Rb2SnSi3O9 in P63/m was studied in HSE06 hybrid DFT, where its computed Eg^dir equals 6.26 eV, its computed energy gap including spin-orbit interaction equals 5.91 eV, its crystallographic density Dx equals 3.99 g/cm³ and its decomposition energy ΔEd (compound minus competing phases) equals -41 meV per atom.
Within HSE06 hybrid DFT, monoclinic CsAlTe₃ in P2₁/c, no. 14 is found to have a computed Eg^dir of 2.23 eV.
Within HSE06 hybrid DFT, hexagonal CdTe in P6₄22, no. 181 is found to have a computed Eg^dir of 1.08 eV and a computed energy gap including spin-orbit interaction of 0.81 eV. In experiments on CdTe (F-43m), the band gap is 1.5 eV (bulk). In experiments on CdTe (phase not stated), the band gap is 1.44 eV (300 K, direct; zincblende and wurtzite not distinguished).
orthorhombic Y₂ZrO₅ in Pnma, no. 62 was studied in HSE06 hybrid DFT, where its computed Eg^dir equals 4.70 eV.
Within HSE06 hybrid DFT, YAl2N3 in Cmc21 is found to have a computed Eg^dir of 3.55 eV and a computed energy gap including spin-orbit interaction of 3.38 eV.
Within HSE06 hybrid DFT, trigonal RbLiPbF₆ in P3̄1c, no. 163 is found to have a computed Eg^dir of 5.72 eV and a computed energy gap including spin-orbit interaction of 5.72 eV.
Within HSE06 hybrid DFT, AgCdInSe3 in C2221 is found to have a computed Eg^dir of 1.07 eV.
Within HSE06 hybrid DFT, orthorhombic LiHg₂AlTe₄ in Pmn2₁, no. 31 is found to have a computed Eg^dir of 1.59 eV and a computed energy gap including spin-orbit interaction of 1.29 eV.
Within HSE06 hybrid DFT, rhombohedral SrGa₂Sb₂O₇ in R32, no. 155 is found to have a computed Eg^dir of 4.55 eV and a computed energy gap including spin-orbit interaction of 4.26 eV.
Within HSE06 hybrid DFT, rhombohedral ScAlCO in R3̄m, no. 166 is found to have a computed Eg^dir of 2.43 eV.
spiroffite-type Co₂Te₃O₈ was studied in HSE06 hybrid DFT, where its computed Eg^dir equals 3.72 eV.
Within r2SCANh, orthorhombic KGe₃As₃ in Pnma, no. 62 is found to have a computed Eg^dir of 1.77 eV, a computed energy gap including spin-orbit interaction of 1.72 eV, a crystallographic density Dx of 4.25 g/cm³ and a decomposition energy ΔEd (compound minus competing phases) of 21 meV per atom.
Within HSE06 hybrid DFT, YTaN3 in P21/c is found to have a computed Eg^dir of 2.20 eV and a computed energy gap including spin-orbit interaction of 2.21 eV.
Within HSEsol, monoclinic K₈NaAg₇Bi₈Cl₄₀ in C2, no. 5 is found to have a computed Eg^dir of 3.61 eV, a computed energy gap including spin-orbit interaction of 2.80 eV, a crystallographic density Dx of 3.50 g/cm³ and a decomposition energy ΔEd (compound minus competing phases) of 19 meV per atom.
Within HSE06 hybrid DFT, MgCd4O5 in P3m1 is found to have a computed Eg^dir of 0.94 eV.
Within r2SCAN+U, monoclinic Y₂MnFeO₆ in P2₁/c, no. 14 is found to have a computed Eg^dir of 1.28 eV.
monoclinic LiVMoO₆ in Cm, no. 8 was studied in HSE06 hybrid DFT, where its computed Eg^dir equals 4.42 eV, its crystallographic density Dx equals 3.90 g/cm³ and its decomposition energy ΔEd (compound minus competing phases) equals 32 meV per atom.
γ-CuBr was studied in HSE06+D3, where its computed Eg^dir equals 2.22 eV, its computed energy gap including spin-orbit interaction equals 2.16 eV, its crystallographic density Dx equals 5.36 g/cm³ and its decomposition energy ΔEd (compound minus competing phases) equals -85 meV per atom. In the lab, it shows a band gap of 3.08 eV, a band gap of 3.07 eV (1.6 K) and a density of 5.26 g/cm³ (sphalerite, shock-synthesized, metastable contracted cell).
tetragonal DyPaO₄ in P4/mmm, no. 123 was studied in HSE06 hybrid DFT (remark: 4f levels left out), where its computed Eg^dir equals 4.30 eV and its computed energy gap including spin-orbit interaction equals 3.91 eV.
Within r2SCANh, monoclinic KCu₃Te₂ in C2/m, no. 12 is found to have a computed Eg^dir of 1.43 eV, a crystallographic density Dx of 5.67 g/cm³ and a decomposition energy ΔEd (compound minus competing phases) of -5 meV per atom.
Within r2SCAN+U, triclinic CrV₃O₆ in P1, no. 1 is found to have a computed Eg^dir of 1.16 eV.
orthorhombic Bi₂TeS₂ in Pnma, no. 62 was studied in HSE06 hybrid DFT, where its computed Eg^dir equals 1.76 eV.
trigonal Hf₂(CN₂)N₂ in P3̄m1, no. 164 was studied in HSE06 hybrid DFT, where its computed Eg^dir equals 3.87 eV and its computed energy gap including spin-orbit interaction equals 3.53 eV.
monoclinic Na₂FeF₅ in C2/c, no. 15 was studied in HSE06 hybrid DFT, where its computed Eg^dir equals 5.01 eV, its crystallographic density Dx equals 3.01 g/cm³ and its decomposition energy ΔEd (compound minus competing phases) equals 6 meV per atom.